{"formula": "L12 TiNi3", "xc": "DFT (PBEsol)", "volume [Å³/atom]": 11.2, "experiment": "TiNi3 (P63/mmc): volume = 11.67 Å³/atom (diffraction)"}
{"formula": "PbGeSeO6", "sg": "P312", "case": "+1.5% uniaxial strain along [0001]", "xc": "MACE-MPA-0 (machine-learned potential)", "volume [Å³/atom]": 13.5}